Computed values

According to MACE-MPA-0 (machine-learned potential), BaTiAs2O8 (No. 12) has a volume per atom of 16 Å3/atom.
At the GGA-PBEsol level, Ni2AuSn (No. 40) (under 4 GPa pressure) shows a volume per atom of 14 Å3/atom.
According to r²SCAN+D3(BJ), VReSe4 (No. 8) has a volume per atom of 20 Å3/atom.
According to r²SCAN+rVV10, BiFeO3 (P4mm) (-1.2% uniaxial strain along [110]) has a volume per atom of 13 Å3/atom. As measured, unstrained BiFeO3 (R3c) has a volume of 12.36 Å³/atom (296 K, diffraction).
According to MACE-MPA-0 (machine-learned potential), CaFeSi2 (No. 63) has a volume per atom of 17 Å3/atom.
At the Tersoff (force field) level, Si2Ge3 (R3m) (at 3 GPa) shows a volume per atom of 21 Å3/atom.
According to r²SCAN, Ti8Ge (No. 139) (uniaxial strain ∥ [110]: -1%) has a volume per atom of 17 Å3/atom.
At the HSE06+D3 level, SbOBr (No. 129) (+3% biaxial strain parallel to (001)) shows a volume per atom of 21 Å3/atom.
According to GGA-PBEsol, Pt4NiCu5 (No. 123) has a volume per atom of 13 Å3/atom.
At the PET-OMAD-S (machine-learned potential) level, alpha-MoB2 (P6/mmm) (-0.5% uniaxial strain along [1-100]) shows a volume per atom of 9 Å3/atom. In the lab, unstrained MoB2 (P6/mmm) shows a volume of 8.14 Å³/atom (diffraction).
According to r²SCAN, Ge3Pb4C5 (No. 156) has a volume per atom of 18 Å3/atom.
At the r²SCAN-L level, β-Cr2N (No. 162) (uniaxial strain ∥ [1-100]: +3%) shows a volume per atom of 10 Å3/atom. Experiment gives unstrained Cr2N (P-31m) a volume of 9.97 Å³/atom (diffraction).
According to GGA-PBEsol, CoTi2Cu2 (No. 164) has a volume per atom of 13 Å3/atom.
At the HSE level, HfTiAg10 (No. 139) (uniaxial strain ∥ [001]: -1%) shows a volume per atom of 18 Å3/atom.
According to PET-OMat-S+D3(BJ) (machine-learned potential), SbNO2F6 (No. 65) (under 4 GPa pressure) has a volume per atom of 12 Å3/atom.
At the rVV10 level, CH2Br2 (No. 15) shows a volume per atom of 18 Å3/atom.
According to WC, Se (No. 221) (under 1.5 GPa pressure) has a volume per atom of 21 Å3/atom. In the lab, Se (P21/c) at ambient pressure shows a volume of 29.81 Å³/atom (299 K, diffraction).
According to r²SCAN, Ge7S2SeTe4 (No. 160) has a volume per atom of 25 Å3/atom.
According to r²SCAN+SOC, Ca5In (C2/m) has a volume per atom of 37 Å3/atom.
According to BEEF-vdW, CTe2 (Pbcn) has a volume per atom of 46 Å3/atom.
According to GGA-PBEsol, BN (F-43m) has a volume per atom of 6 Å3/atom. As measured, it has a volume of 5.91 Å³/atom (diffraction).
According to MACE-MPA-0 (machine-learned potential), InGaP2 (P3m1) (-1.5% biaxial strain in the (0001) plane) has a volume per atom of 23 Å3/atom.
According to HSE, Ta2Mo5 (No. 139) has a volume per atom of 16 Å3/atom.
According to HISS, LiIrGe2O6 (No. 146) has a volume per atom of 9 Å3/atom.
According to HSE, CuGaSi2O6 (No. 146) (+1% biaxial strain parallel to (0001)) has a volume per atom of 9 Å3/atom.
At the GGA-PBEsol level, GaAl2P2As (P3m1) shows a volume per atom of 21 Å3/atom.
At the GGA-PBEsol level, CaLa2HfO6 (No. 148) shows a volume per atom of 14 Å3/atom.
According to GGA-PBEsol, Ti8SnGeN4O2 (No. 44) (-3.6% biaxial strain parallel to (001)) has a volume per atom of 11 Å3/atom.
According to MACE-MPA-0 (machine-learned potential), Sr2Pd2TeSeO12 (No. 5) has a volume per atom of 14 Å3/atom.
At the r²SCAN level, Mg2CuInS4 (I-42m) shows a volume per atom of 22 Å3/atom.
At the SevenNet-l3i5 (machine-learned potential) level, Ba2CuSi2O7 (No. 113) shows a volume per atom of 16 Å3/atom. In the lab, Ba2CuSi2O7 (P-421m) shows a volume of 15.19 Å³/atom (diffraction).
At the r²SCAN+D3(BJ)-ATM level, GaSiGe2C3N (No. 6) shows a volume per atom of 11 Å3/atom.